Computed values

We ran r2SCAN on BaSnHfTiO₆ (No. 216) and found that its volume is 13 Å³/atom.

Experimentally, ZnS (P63mc) has a volume of 19.78 Å³/atom (16-layer polytype, diffraction). We ran PBEsol on zinc monosulfide (No. 186) (relaxed from P63mc) and found that its volume is 19 Å³/atom.